formula; symmetry; system; functional; remark; cell volume per atom [Å³ per atom]; lab value
MoSiC2; R3m; +1.2% biaxial strain in the (10-10) plane; DFT (PBE); -; 11.9; -
monoclinic ordered Zr₀.₅Ti₀.₅I₄; C2; -1.5% biaxial strain in the (100) plane; SevenNet-l3i5+D3(BJ) (machine-learned potential); -; 36.7; -
monoclinic WReSnSe₆; Cm; +1% biaxial strain in the (001) plane; PBE+D3(BJ); -; 21.7; -
gamma-Si₃N₄; Fd3̄m; -0.5% biaxial strain in the (001) plane; PET-OMat-S (machine-learned potential); -; 8.4; unstrained Si3N4 (P63/m): volume 10.39 Å³/atom (150 K, diffraction)
tetragonal Pb₂FeTaO₆; P4/mmm; +1.6% biaxial strain in the (001) plane; DFT (PBEsol); not the ground state; 12.6; -
tetragonal HfRuPdSi₂; I4̄m2; -; PET-OMat-S (machine-learned potential); -; 15.6; -
tetragonal ordered Zr₀.₅Ti₀.₅Se₂; I4̄m2; -; PET-MAD-S 1.6 (machine-learned potential); -; 24.3; Zr0.5Ti0.5Se2 (P2/m): volume 23.13 Å³/atom (diffraction)
hexagonal Cr₆IrPd; P6̄m2; -; DFT (PBEsol); -; 12.1; -
tetragonal Al₃P₂As; I4̄m2; -; MACE-MPA-0 (machine-learned potential); -; 21.5; -
orthorhombic W₂MoN₃; Amm2; -3% biaxial strain in the (010) plane; BLYP; -; 10.4; -
Ni; Im-3m; -; DFT (PBE); -; 11.0; Ni (Fm-3m): volume 10.94 Å³/atom (293 K, diffraction)
2H-Au; -; -; MACE-MPA-0 (machine-learned potential); -; 18.1; volume 17.77 Å³/atom (diffraction)
C54 TiGe₂; Fddd; -; DFT (PBEsol); -; 15.5; volume 15.97 Å³/atom (diffraction)
orthorhombic TiWO₅; Pmn2₁; -; DFT (PBE); -; 13.5; -
In2Ga3P5; R3m; at 2 GPa; GFN1-xTB (tight binding); -; 23.1; -
E-phase TiNiSi; -; at 6 GPa; DFT (PBEsol); -; 12.4; TiNiSi (Pnma) at ambient pressure: volume 13.19 Å³/atom (diffraction)
TiWVN3; Imm2; -; AM05; -; 9.3; -
hexagonal Ru₉Pt; P6̄m2; -1.5% biaxial strain in the (10-10) plane; GFN1-xTB (tight binding); -; 14.3; -
trigonal NaLi₂H₃; P3̄m1; -; DFT (PBEsol); -; 9.8; -
monoclinic Cd₃Pb₂Se₄Te; Cm; -; DFT (PBE); -; 34.6; -
monoclinic OsSbSe; P2₁/c; -; CHGNet 0.3.0 (machine-learned potential); -; 20.5; -
ScTe; P63/mmc; -; PET-MAD-S 1.6 (machine-learned potential); -; 25.4; volume 24.71 Å³/atom (293 K, diffraction)
rhombohedral GdZn₂Al; R3̄m; -; PBE+U; -; 19.6; -
tetragonal ordered InP₀.₁₂₅As₀.₈₇₅; I4̄2m; at 1 GPa; DFT (PBEsol); -; 27.4; -
NaTl-type LiGa; -; -; DFT (PBE); -; 15.6; volume 14.54 Å³/atom (diffraction)
orthorhombic V₃Cr₂Ga₆; Pmmn; -; DFT (PBE); -; 14.4; -
rhombohedral ordered Ge₀.₇₅Si₀.₂₅; R3̄m; +1% biaxial strain in the (0001) plane; SevenNet-0 (machine-learned potential); -; 23.0; -
tetragonal Pb₂HfZrO₆; I4mm; +2% biaxial strain in the (110) plane; PET-OMat-S (machine-learned potential); -; 15.1; -
monoclinic CaSb₂Co₂O₇; C2; -; PBE+U; -; 16.4; -
tetragonal ZrSnS₄; P4̄m2; -; PET-MAD-S 1.6 (machine-learned potential); -; 22.0; -
Ga2AlPAs2; Imm2; -0.5% biaxial strain in the (001) plane; RPBE; -; 23.3; -
orthorhombic HfTiNi₂Sn₂; Pmn2₁; +4.5% biaxial strain in the (100) plane; DFT (PBE); -; 19.4; -